Computed values

Magnéli phase V₅O₉ in P1̄, triclinic was studied in PBE+D3, where its spin moment of V equals 1.21 μB.
vanadium germanide (V₅Ge₃) in I4/mcm, tetragonal was studied in PBEsol, where its spin moment of V equals 0.00 μB.
Within OFR2, Heusler Ni2VSn in Fm-3m is found to have a spin moment of V of 1.20 μB.
Within r2SCAN, the V-Au compound VAu₂ in Cmcm, orthorhombic is found to have a spin moment of V of 2.22 μB.
Within PBEsol, alpha-VIr in Cmmm is found to have a spin moment of V of 0.00 μB.
D022 VPt3 in I4/mmm was studied in MS2, where its spin moment of V equals 1.11 μB and its spin moment of Pt equals 0.08 μB. As measured, VPt3 (phase not stated) has an ordered moment of 1 μB (for V, 1.7 K, atomically ordered).
gallium vanadium sulfide (GaV₄S₈) in F4̄3m, cubic was studied in HSE06, where its spin moment of V equals 1.66 μB. In the lab, GaV4S8 (rhombohedral lacunar spinel, R3m) shows an ordered moment of 0.22 μB (for V, 1.5 K, powder neutron diffraction).
Within BLYP, C40 VSi2 in P6422 is found to have a spin moment of V of 0.00 μB.